Calculated properties

We ran MS0 on In<sub>6</sub>Se<sub>3</sub>S<sub>2</sub> (C2/m) and found that its electronic DOS in a window of about ±0.4 eV centered on the Fermi energy is 0.198 states/eV per atom.

We ran PET-OMat-S (machine-learned potential) on the (001) facet of CsHg<sub>2</sub>GaSe<sub>4</sub> (I222) (film 4.6 angstroms in thickness) and found that its surface energy γ is 0.1 J m-2.

When Au<sub>Ta</sub> in M-yttrium tantalate (1-in-4 replacement) is calculated with HSE06 (remark: doubtful), the computed largest gap near E<sub>F</sub> is 2.964 eV. When undoped YTaO4 (C2/c) is measured, the optical gap is 5.0 eV (single crystal, absorption edge from Tauc plots of polarized transmittance).

We ran r²SCAN+D3(BJ)-ATM+SOC on MgZn<sub>3</sub>Se<sub>3</sub>Te (R3m) and found that its m<sub>e</sub>* is 0.14 m_0.

When Mg<sub>7</sub>PbGe<sub>4</sub> (C2/m) (closely spaced impurity pair) is calculated with HSE06 (remark: doubtful: it includes the strain energy of another functional's geometry), the E<sub>int</sub> of the pair (< 0 for attraction) is 0.066 eV.

When Ga<sub>In</sub> in Zr<sub>4</sub>InN<sub>2</sub> (Cmcm) (1-in-4 replacement) is calculated with r²SCAN+D3(BJ)-ATM (remark: doubtful: it includes the strain energy of another functional's geometry), the substitution energy is -0.9 eV.

When Ba<sub>2</sub>Se<sub>3</sub> (I4<sub>1</sub>md) is calculated with mBEEF, the computed band gap E<sub>g</sub> is 1.4 eV.

When Ca2ZrSnS6 (P21/c) is calculated with PBEsol, the cell volume per atom is 22 A^3/atom.

When Lu<sub>4</sub>SiCCl<sub>4</sub> (P2/m) is calculated with r²SCAN+D3(BJ), the formation energy per atom is -1.8 eV/atom.

When LaCrCl5F (I4mm) is calculated with HSE06 (remark: doubtful), the hole eff. mass (directional harmonic avg.) is 1.462 m_0.

We ran r²SCAN+D3(BJ) on S<sub>I</sub> (next to 3 Mg) in Mg<sub>2</sub>VI<sub>6</sub> (P-1) (1-in-24 replacement) and found that its total spin moment per cell is 11 μB and its largest local spin magnetic moment μ<sub>spin</sub> is 2.676 μB.

We ran r²SCAN+SOC on the (11-20) facet of ZnInAsSe (R3m) (film 16.7 angstroms in thickness) and found that its ionisation energy is 5.3 eV.

We ran r²SCAN50 on neutral Zn<sub>Mg</sub> (site 1 of 3) in Mg<sub>3</sub>Hg<sub>2</sub>ZnTe<sub>6</sub> (P3m1) (periodic cell with 36 atoms) and found that its computed largest gap near E<sub>F</sub> is 3.196 eV and its computed energy separation between the highest filled and lowest empty states is 3.196 eV.

When neutral Vac<sub>Ir</sub> in IrCu<sub>3</sub> (P6<sub>3</sub>/mmc) (periodic cell with 24 atoms) is calculated with r2SCAN, the electronic DOS in a window of about ±0.4 eV centered on the Fermi energy is 0.791 states/eV per atom.

When Ti<sub>8</sub>AlGa<sub>5</sub> (C2/m) is calculated with PBEsol, the cell volume per atom is 15 A^3/atom.

We ran SevenNet-0 (machine-learned potential) on neutral Va<sub>Pd</sub> (site 2 of 5) in MgVPd<sub>14</sub> (P4/mmm) (vs. pure elements, 32 atoms/cell) and found that its formation energy E<sub>f</sub> is 0.9 eV.